cubic SnZnBa2 (Fm-3m) / r2SCAN / cell volume per atom 36.7 A^3/atom
tetragonal Pt5ZrSb (P4/mmm) / AM05 / cell volume per atom 17.3 A^3/atom
tetragonal WCr3Sb8 (P422), (110)-plane biaxial strain: -3.6% / r²SCAN+rVV10 / cell volume per atom 20.4 A^3/atom
tetragonal WSi (P4/nmm), -1% axial strain in the [100] direction / PET-OMAD-S (machine-learned potential) / cell volume per atom 13.9 A^3/atom
tetragonal Pt2ScYMg (I-4m2), (001)-plane biaxial strain: +0.5% / r2SCAN / cell volume per atom 20.9 A^3/atom
orthorhombic Sn4Ni (Fmmm) / PET-OMat-S (machine-learned potential) / cell volume per atom 24.6 A^3/atom
orthorhombic In2ZrY2 (Immm) / r2SCAN / cell volume per atom 27.3 A^3/atom
tetragonal Mo3Ge (P4/mmm) / r2SCAN / cell volume per atom 15.2 A^3/atom
monoclinic NbAg2LiSeS3 (Cm) / HSE06 / cell volume per atom 28.8 A^3/atom
LiH2I (P21/m) / r²SCAN+D4 / cell volume per atom 19.8 A^3/atom
hexagonal Al2ZnB6 (P6/mmm) / optB86b-vdW / cell volume per atom 8.7 A^3/atom
orthorhombic Sn3Ca2 (Immm) / r2SCAN / cell volume per atom 29.6 A^3/atom
orthorhombic ordered Ga0.5In0.5As0.75Sb0.25 (Fmm2) / HISS / cell volume per atom 26.5 A^3/atom
Sc2InYN4 (R-3m) / PET-OMat-S+D3(BJ) (machine-learned potential) / cell volume per atom 12.4 A^3/atom
rhombohedral GaPdSrBa (R3m), 6 GPa / PBEsol / cell volume per atom 23.6 A^3/atom
rhombohedral PbSrF6 (R-3) / r2SCAN / cell volume per atom 19.7 A^3/atom [observed: PbSrF6 (P42/mmc): volume = 15.20 Å³/atom (diffraction)]
Ru, +3% axial strain in the [0001] direction / N12 / cell volume per atom 13.6 A^3/atom [observed: unstrained Ru (P63/mmc): volume = 13.55 Å³/atom (diffraction)]
trigonal SnCdTeO6 (P312) / SevenNet-l3i5 (machine-learned potential) / cell volume per atom 13.6 A^3/atom
trigonal Er3Sb2Te (P-3m1) / PET-OMat-S (machine-learned potential) / cell volume per atom 29.0 A^3/atom
tetragonal ordered Rb0.5Na0.5Au2P (I-4) / r2SCAN / cell volume per atom 29.9 A^3/atom
monoclinic AlCuAg2 (P2/m) / r2SCAN / cell volume per atom 15.3 A^3/atom
rhombohedral Sn2CdPb2S5 (R-3m), (0001)-plane biaxial strain: -1.5% / WC / cell volume per atom 23.8 A^3/atom
tetragonal Mo7Ti (P4/mmm), (001)-plane biaxial strain: -2% / PET-OMat-S (machine-learned potential) / cell volume per atom 15.4 A^3/atom
orthorhombic ordered Sn0.25Si0.75 (Cmcm), (001)-plane biaxial strain: -1% / LDA / cell volume per atom 22.2 A^3/atom
cubic Pt4ZrMg3 (Im-3m) / r2SCAN / cell volume per atom 16.5 A^3/atom
Be5Ti (P6/mmm) / r2SCAN / cell volume per atom 9.4 A^3/atom
Si2CGe (Pmn21), +1.2% uniaxial strain along [010] / GFN1-xTB (tight binding) / cell volume per atom 16.4 A^3/atom
rhombohedral EuOH (R-3m), (0001)-plane biaxial strain: -1.5% / r2SCAN / cell volume per atom 13.3 A^3/atom
hexagonal NbZrSiC (P-6m2) / LDA / cell volume per atom 14.3 A^3/atom
tetragonal Al2PtMo (P4/mmm), (001)-plane biaxial strain: -1% / rev-vdW-DF2 / cell volume per atom 14.6 A^3/atom
rhombohedral Zn2AuBa (R-3m) / PET-OMAD-S (machine-learned potential) / cell volume per atom 24.0 A^3/atom
BaBO3 (P1) / PBEsol / cell volume per atom 15.5 A^3/atom